Simulation summary

crystal	symmetry	case	functional	remark	bulk resistivity at room temperature [micro-ohm cm]	experimental value
tetragonal YAuZn2Ge	I4mm	-	GGA-PBEsol	-	23.5	-
Ca2CuZn6	P-3m1	-	GGA-PBEsol	-	23.6	-
cubic V7Ge	Pm-3	-	r²SCAN	-	88.2	-
monoclinic Zr2VTiSi4	Pm	-	GGA-PBEsol	-	49.6	-
tetragonal SrCuGe2Si	I4mm	-	r²SCAN	-	14.9	-
CaScTaCu2	I-4m2	-	r²SCAN	-	163.0	-
tetragonal TiTa5Pt2	P-4m2	-	r²SCAN	-	116.0	-
Y4Ga2N	I4/mmm	-	r²SCAN	-	79.8	-
tetragonal Mg4RhCu3	P4/mmm	-	r²SCAN	-	8.1	-
hexagonal WCu5	P-62m	at the lattice parameters of WRu5	GGA-PBEsol	-	39.7	-
Hf4C2SiSn	P-6m2	-	GGA-PBEsol	-	20.4	-
AgAl3	C2/c	-	r²SCAN	-	7.3	-
rhombohedral BaPdAgZn	R3m	-	r²SCAN	-	16.5	-
hexagonal Ta2SiC	P63/mmc	at the lattice parameters of Ta2GaC	GGA-PBEsol	-	20.2	-
tetragonal Mo4Ag	I4/m	-	GGA-PBEsol	-	42.2	-
orthorhombic CuAl2 (copper dialuminide)	Cmcm	-	r²SCAN	-	5.4	CuAl2 (body-centered tetragonal, I4/mcm): resistivity 8 μΩ cm
orthorhombic V5Mo3	Pmm2	at the lattice parameters of Ti5Mo3	GGA-PBEsol	-	23.4	-
tetragonal Zr4CN2	I-4m2	-	r²SCAN	-	52.4	-
trigonal VMoC	P31m	-	GGA-PBEsol	-	36.5	-
tetragonal BaIr2Si2	I4/mmm	-	GGA-PBEsol	-	18.6	-
cubic NiGe (nickel monogermanide)	P213	-	r²SCAN	doubtful	51.3	NiGe (Pnma): resistivity 22 μΩ cm (film, 295 K)
tetragonal HfZn2Ge	P4/mmm	-	GGA-PBEsol	-	12.8	-
cubic Cd4LaY	F-43m	-	r²SCAN	-	50.8	-
Hf4GaP	I422	-	r²SCAN	-	30.6	-